sodium hexafluoroindate (Na₃InF₆) [Fm3̄m], at 10 GPa; LDA; frequency of the lowest Γ-point optical mode (negative values denote imaginary frequencies): -188.2 cm^-1
Ga2AlP3 [P3m1], +3.6% shear strain between [11-20] and [1-100]; PBE; direction-averaged hole mass m_h (harmonic mean): 0.247 m0; strain energy: 4.582 meV per atom; shear stress σ_s: 1.943 GPa
Ga2Al2SbPAs2 [C2]; PBEsol; ΔE relative to the Fmm2 configuration: 8.694 meV per atom
HfZr₂TiO₈ [Pm], +3.6% strain applied along the [100] axis; PBE+U; effective mass of electrons: 1.10 m0
zinc-blende AlP [F-43m], +1.2% biaxial strain in the (110) plane; LDA; computed band gap E_g: 1.4 eV; vs observed: unstrained AlP (F-43m): band gap 2.5 eV (0 K)
CrTaN2 [P4/mmm], no spin; WC (remark: doubtful: it includes the strain energy of another functional's geometry); total energy with respect to the ferromagnetically initialized calculation: 397.5 meV per Cr atom
ordered W₀.₂₅Mo₀.₇₅Te₂ [Pmm2], biaxial ε_∥ = -0.8%, (010) plane; LDA (remark: doubtful); effective mass of electrons: 0.46 m0
NaLiI6O16 [P-4], -1.6% biaxial strain in the (100) plane; PBE (remark: doubtful: the cells may differ in a second way, such as a distortion that only some of them made, so their differences needn't come from the stated change); direction-averaged hole mass m_h (harmonic mean): 3.421 m0; strain energy: -0.268 meV per atom; ⟨σ_∥⟩ (tension positive): -0.563 GPa
ZrTa₃Si₄ [Pmm2]; RPBE; average DOS within approximately ±0.2 eV of the Fermi level: 0.437 states/eV per atom
CSi₃ [R3m]; SevenNet-0 (machine-learned potential); compression modulus: 105 GPa
Sn4S5Se3 [Cm], -3% biaxial strain in the (001) plane; HSE06@PBE; computed band gap E_g: 1.1 eV; vs observed: unstrained SnS1.25Se0.75 (alloy, P-3m1): optical gap 1.71 eV (300 K, piezoreflectance)
ordered Ta₁.₅Nb₀.₅O₅ [Amm2], biaxial ε_∥ = -0.8%, (001) plane; SevenNet-l3i5 (machine-learned potential); strain energy: 1.165 meV per atom; ⟨σ_∥⟩ (tension positive): -1.306 GPa
antimony (Sb) [Pm3̄m]; LDA; average DOS within approximately ±0.2 eV of the Fermi level: 0.466 states/eV per atom; average band velocity magnitude at E_F: 16.13 10⁵ m/s
Li₆PBi [P6̄m2], +1.5% biaxial (0001) strain at constant perpendicular cell length; PBEsol (remark: without LO-TO splitting); highest-frequency Γ mode without LO–TO splitting: 490 cm^-1
LaSnScTiO₆ [F4̄3m]; r2SCAN; formation energy: -3.1 eV/atom
Ge2SnN4 [R3m]; mBJ; computed band gap E_g: 2.1 eV
lead metasilicate (PbSiO₃) [Pm3̄m]; PBEsol; lattice constant a: 3.711 angstrom; mass density: 9.201 g cm⁻³; ⟨d_NN⟩: 2.009 angstrom; d_min(O–first shell): 1.856 angstrom; longest O bond length in the first coordination shell: 1.856 angstrom; vs observed: PbSiO3 (monoclinic, P2/c): density 6.49 g/cm³ (293 K)
Cr3TlB4 [Pmmm]; r2SCAN (remark: doubtful); formation energy: 0.0 eV/atom
Al3B5Ge [Amm2]; PET-MAD-S 1.6 (machine-learned potential); frequency of the lowest Γ-point optical mode (negative values denote imaginary frequencies): 79.17 cm^-1
rock-salt NbC [Fm-3m]; LDA; compression modulus: 336 GPa; vs observed: bulk modulus 307 GPa (initial value from lattice parameter compression, shock-based marker pressure scale, high-pressure X-ray diffraction)
Ni₂Pd₄Ge₂Si [Pm]; PBE; avg. 1NN shell distance (Ni site): 2.740 angstrom
EuSnNAs [P3m1]; PW91; computed band gap E_g: 0.0 eV
ZrGe3O8 [C222]; PBE; cell volume per atom: 12 A^3/atom
Ag [R-3m]; LDA (remark: doubtful: it includes the strain energy of another functional's geometry); energy relative to the body-centred cubic (bcc) structure: -33.39 meV per atom
Mn2AgAl [P4/mmm], spins alternating (001) planes; LDA; lattice constant a: 2.720 angstrom; mass density: 7.686 g cm⁻³; ⟨d_NN⟩: 2.581 angstrom
B2NP [P-6m2]; rev-vdW-DF2; cell volume per atom: 13 A^3/atom
LaTi₃Si₄ [Pm]; r2SCAN; average DOS within approximately ±0.2 eV of the Fermi level: 0.542 states/eV per atom
ordered Ge₀.₇₅Si₀.₂₅ [P3m1]; PBE; lattice constant a: 4.005 angstrom; unit-cell edge length c: 6.610 angstrom; mass density: 4.449 g cm⁻³; ⟨d_NN⟩: 2.451 angstrom
Si₂CGe [Pmn2₁]; PBEsol; formation energy: 0.1 eV/atom
Ni2PtPd [Pmmm]; MACE-MPA-0 (machine-learned potential); shear modulus (VRH average): 80.58 GPa; E_Hill: 212.9 GPa; Poisson's ratio (Voigt–Reuss–Hill average): 0.321; polycrystalline longitudinal sound velocity: 4.840 km/s; isotropic aggregate V_S: 2.483 km/s; Debye temperature from elastic constants: 349.4 K
Mg3Y2Sb4 [P-43m]; MACE-MPA-0 (machine-learned potential); formation energy: -0.4 eV/atom
BeZn₃Hg₃S₇ [R3m]; LDA; cell volume per atom: 20 A^3/atom